Calculations on a (100)-oriented surface of epsilon-InAu3 (t_film = 7.0 Å) with GGA-PBEsol yield an E_vac − E_F of 4.81 eV. With GGA-PBE, we obtain for the (001) surface of Ir2Co3 (Immm) (12.9 Å film) an E_vac − E_F of 4.87 eV. Calculations on a (11-20)-oriented surface of CrCuS2 (R3m, no. 160) (t_film = 6.9 Å) with GGA-PBEsol yield an E_vac − E_F of 4.85 eV. With r²SCAN, we obtain for a (110)-oriented surface of zinc-blende BiGa (F-43m, no. 216) (t_film = 6.7 Å) (remark: doubtful) an E_vac − E_F of 4.19 eV. With GGA-PBE, we obtain for a (001)-oriented surface of Al4Ni3 (C2/m, no. 12) (t_film = 4.6 Å) an E_vac − E_F of 4.33 eV. With GGA-PBE, we obtain for the (0001) surface of WPb2 (P6222) (12.6 Å film) an E_vac − E_F of 4.16 eV. With GGA-PBE, we obtain for a (010)-oriented surface of Sn2Si3CGe4 (Imm2, no. 44) (t_film = 7.9 Å) an E_vac − E_F of 4.68 eV. Calculations on a (0001)-oriented surface of Ir2Co (P-3m1, no. 164) (t_film = 6.4 Å) with RPBE yield an E_vac − E_F of 5.28 eV. Calculations on phosphorus incorporated on the sulfur sublattice (P_S) (site 2 of 5) in a sheet of ordered Hf0.4Zr0.6S2 (1/20 substitution) with GGA-PBE yield an E_vac − E_F of 6.23 eV. Calculations on the (110) surface of rock-salt SnSe (Fm-3m) (10.5 Å film) with LDA yield an E_vac − E_F of 4.30 eV. Measurements on SnSe (Pnma) find a work function of 3.9 eV. Calculations on a (001)-oriented surface of Al2CuAg2 (Immm, no. 71) (t_film = 20.4 Å) with AM05 yield an E_vac − E_F of 3.93 eV. Calculations on a (100)-oriented surface of D022 Pd3Ta (t_film = 3.9 Å) with LDA yield an E_vac − E_F of 5.26 eV. With GGA-PBE, we obtain for the (100) surface of Li3Mo2AlO6 (C2/m) (4.5 Å film) an E_vac − E_F of 3.88 eV. Calculations on a (11-20)-oriented surface of NiCoSi4 (R-3m, no. 166) (t_film = 5.7 Å) with GGA-PBE yield an E_vac − E_F of 4.85 eV. With r²SCAN+rVV10, we obtain for a 2D sheet of graphite (C) (P63/mmc, no. 194) (1 ML) (remark: doubtful) an E_vac − E_F of 4.28 eV. In the lab, C (graphene, P63/mmc) shows a work function of 4.34 eV (monolayer, film). With rev-vdW-DF2, we obtain for a (001)-oriented surface of Sn4Ir (Ccce, no. 68) (t_film = 12.6 Å) an E_vac − E_F of 4.37 eV.